Calculated properties

| Crystal | Symmetry | Case | Functional | Calculated Eg (direct) [eV] | experiment |
|---|---|---|---|---|---|
| C3Si | P3m1, #156 | sheared by +1.2% between the [0001] and [1-100] axes | HSE06@PBE | 4.663 | - |
| GaAl2As3 | P3m1 | - | HSE06 | 1.805 | - |
| W3MoS8 | P-6m2, #187 | - | HSE06@PBE | 2.053 | Mo0.25W0.75S2 (alloy, P63/mmc): optical gap 1.9 eV (1 layer, reflectance contrast at room temperature) |
| PbGeP2 | R3m | - | r2SCAN | 0.571 | - |
| GeSi4C5 | Cm, #8 | +3% axial strain in the [010] direction | HSE06@PBE | 2.866 | - |
| GeSiN2O | P21 | +0.75% biaxial strain in the (100) plane | PBEsol | 3.474 | - |
| KYS2 | R-3m | - | WC | 2.960 | - |
| Ge3Br2I4 | P-3m1, #164 | biaxial ε∥ = +1%, (0001) plane | HSE06@PBE | 1.961 | - |
| AlB5N6 | Cm | - | HSE06@PBE | 7.128 | - |
| ScGe2SbS5 | P3m1, #156 | - | HSE06 | 1.103 | - |
| tin disulfide | - | free-standing 2D crystal | HSE06 | 2.758 | - |
| gallium nitride | - | free-standing 2D crystal | HSE06@PBE | 3.854 | - |